Within GFN1-xTB (tight binding), SnBi2Te4 [I-4m2, tetragonal] is found to have a volume of 30.3 Å³/atom.
Ga3TeSe2 [Cm, monoclinic] (under biaxial strain of -2.4% in the (001) plane) was studied in PBE+D3(BJ), where its volume equals 25.3 Å³/atom.
Within PET-OMAD-S+D3(BJ) (machine-learned potential), In4SeS3 [P1, triclinic] is found to have a volume of 22.0 Å³/atom.
Within PET-MAD-S 1.6 (machine-learned potential), Y2Sc5N7 [R-3m, rhombohedral] is found to have a volume of 12.2 Å³/atom.
Within SevenNet-l3i5 (machine-learned potential), Cs3CuS [P63/mmc, hexagonal] (remark: doubtful: it relaxed to a cell whose proportions differ from the given one's by over 8%) is found to have a volume of 54.5 Å³/atom.
Within PET-MAD-S 1.6+D3(BJ) (machine-learned potential), In2PAs [P-4m2] (+1.2% biaxial strain in the (001) plane) is found to have a volume of 26.9 Å³/atom.
TiCu [R-3m, rhombohedral] was studied in SevenNet-l3i5 (machine-learned potential), where its volume equals 14.9 Å³/atom. In the lab, TiCu (P4/mmm) shows a volume of 14.08 Å³/atom (diffraction).
Within MACE-MPA-0 (machine-learned potential), Co3Ni3P2As4 [Cm, monoclinic] (under biaxial strain of +0.8% in the (010) plane) is found to have a volume of 13.5 Å³/atom.
TiZrN2 [P-6m2, hexagonal] (under biaxial strain of +2% in the (10-10) plane) was studied in GGA-PBE, where its volume equals 11.3 Å³/atom.
FeCoPtNi [Pm, monoclinic] (uniaxial [100] strain of -2.25%) was studied in PET-OMat-S (machine-learned potential), where its volume equals 12.4 Å³/atom.
Within PET-OMAD-S (machine-learned potential), GaAlAsSb [P3m1, trigonal] is found to have a volume of 25.9 Å³/atom.
Within rigid-ion Morse (force field), ZrSiO4 [I41/amd] is found to have a volume of 10.9 Å³/atom. When it is measured, the volume is 10.99 Å³/atom (diffraction).
Within GGA-PBEsol, LaRu3SiSb [P-6m2, hexagonal] (uniaxial [1-100] strain of +1.6%) is found to have a volume of 18.2 Å³/atom.
Within MACE-MPA-0 (machine-learned potential), Cd2SnGeO6 [R3, rhombohedral] is found to have a volume of 11.8 Å³/atom.
Within PET-OMat-S (machine-learned potential), fct PtFe (at 1.5 gigapascals) is found to have a volume of 14.2 Å³/atom. As measured, PtFe (P4/mmm) at ambient pressure has a volume of 13.70 Å³/atom (diffraction).
WMoN2 [Pmma, orthorhombic] was studied in GGA-PBE, where its volume equals 10.2 Å³/atom.
Within MACE-MPA-0 (machine-learned potential), Li2H6SeSO10 [P1, triclinic] (under biaxial strain of -0.8% in the (010) plane) is found to have a volume of 10.7 Å³/atom.
Within vdW-DF-cx, Cs2PbO3 [Cmc21] is found to have a volume of 22.4 Å³/atom.
RhNiAl2 [P4/mmm] (-1.2% uniaxial strain along [001]) was studied in GGA-PBEsol, where its volume equals 12.5 Å³/atom.
Within GGA-PBEsol, Sc2InAl3Mg3O12 [Cm, monoclinic] is found to have a volume of 10.9 Å³/atom.
Ga4Al3P7 [R3m, rhombohedral] was studied in GGA-PBE, where its volume equals 20.9 Å³/atom.
HfNb2N3 [Immm, orthorhombic] was studied in SevenNet-0 (machine-learned potential), where its volume equals 11.4 Å³/atom.
Re2Cr [P-3m1, trigonal] (under biaxial strain of -2.4% in the (10-10) plane) was studied in DFT-LDA, where its volume equals 13.2 Å³/atom.
GST-124 [I-4m2, tetragonal] was studied in GGA-PBEsol, where its volume equals 30.7 Å³/atom.
Within MS2, CuInNF [P3m1, trigonal] is found to have a volume of 15.2 Å³/atom.
Within PET-MAD-S 1.6 (machine-learned potential), V6GaSi [Pm-3] (-1.5% biaxial strain in the (001) plane) is found to have a volume of 13.0 Å³/atom.
Within SevenNet-l3i5 (machine-learned potential), NbW6MoPt4 [Pm, monoclinic] (under biaxial strain of +1% in the (010) plane) is found to have a volume of 16.2 Å³/atom.
Within r2SCAN meta-GGA, SnNb2CGe2 [I-4m2, tetragonal] is found to have a volume of 20.5 Å³/atom.
CaCu5-type SrCu5 (under biaxial strain of -1% in the (0001) plane) was studied in GGA-PBEsol, where its volume equals 15.1 Å³/atom. Experiment gives unstrained SrCu5 (P6/mmm) a volume of 16.21 Å³/atom (diffraction).
4H-SiC [P63mc] (started as P63mc (form 1)) was studied in GGA-PBEsol, where its volume equals 10.4 Å³/atom. In the lab, SiC (R3m) shows a volume of 10.33 Å³/atom (diffraction).
Within MACE-MPA-0 (machine-learned potential), Bi2CrFeO6 [R3, rhombohedral] (remark: not the ground state) is found to have a volume of 12.8 Å³/atom.
CrWN2 [P-3m1, trigonal] (uniaxial [0001] strain of -1%) was studied in SevenNet-l3i5 (machine-learned potential), where its volume equals 9.1 Å³/atom.